Computed values

Calculations on rutile tantalum dioxide (uniaxial [100] strain of +2.25%, laterally clamped) with LAK yield a density of states within about 0.2 eV of the Fermi energy of 0.344 states/eV per atom.

Calculations on trigonal In6N3PAs2 (P3m1) (P3m1 atomic arrangement with 17% mixed pairs) with PET-MAD-S 1.6 (machine-learned potential) yield a C44 of 27.51 GPa, a maximum zone-centre phonon frequency ω_max of the modelled cell of 552.4 1/cm, an energy per atom referenced to the P3m1-ordered phase with 33% unlike pairs of -11.37 meV atom⁻¹, a ν_VRH of 0.325, a calculated Vickers hardness (empirical relation) of 5.053 GPa and a speed of sound (longitudinal, polycrystalline) of 4.634 km/s.

With optB88-vdW, we obtain for orthorhombic ZrTaPt8 (Cmmm) (remark: doubtful: the k-mesh, or the interpolation on it, may be too coarse) a density of states within about 0.2 eV of the Fermi energy of 1.216 states/eV per atom.

Calculations on ZrCu4Mg (F-43m) with r2SCAN-L yield a density of states within about 0.2 eV of the Fermi energy of 0.447 states/eV per atom.

Calculations on orthorhombic Ca2CdPBi (Cmc21) (uniaxial strain ε = -0.75% along [100]) with hybrid DFT (HSE06) yield a calculated E_gap of 0.78 eV.

With BEEF-vdW, we obtain for monoclinic Cu3In2 (C2/m) (remark: doubtful: it includes the strain energy of another functional's geometry) a ΔH_f of 0.11 eV/atom.

Calculations on hexagonal Cr3GaC2 (P63/mmc) with DFT-PBEsol yield a magnetic moment of 0.24 Bohr magnetons per atom.

With HSE06@PBE, we obtain for orthorhombic ordered W0.75Mo0.25O3 (Pmm2) (at 4 GPa) a calculated minimum direct band gap of 2.018 eV.

With DFT (r2SCAN), we obtain for rhombohedral Pt3Se2 (R32) a density ρ of 13.12 g/cm^3, a ⟨d_NN⟩ of 2.523 Å, a unit-cell parameter a of 6.441 Å, a lattice constant c of 7.857 Å and a ⟨d_NN⟩ (Pt site, 8-fold coordination) of 2.677 Å.

Calculations on hexagonal iron germanide (P6/mmm) with DFT (r2SCAN) yield a transverse wave speed c_T in a polycrystalline solid of 3.091 km/s and a θ_D^el of 416.5 K. Measurements on FeGe (cubic B20, P213) find a Debye temperature of 390 K (single crystal, calorimetric, low-temperature specific heat).

Calculations on cubic ReRuFeAl (F-43m) with optPBE-vdW yield a calculated E_gap of 0.00 eV.

Calculations on η-AuSn4 (Ccce) (uniaxial strain ε = +2.4% along [100]) with DFT-PBEsol yield a volume per atom of 25.1 Å³/atom. Measurements on unstrained AuSn4 (Aea2) find a volume of 24.84 Å³/atom (diffraction).